Pb3ZrF10 (Cmcm): calculated and measured properties

Volume
- lab: 14.49 Å³/atom (diffraction)
- calculated, r2SCAN: 14.43 Å³/atom
- calculated, PBE0: 14.69 Å³/atom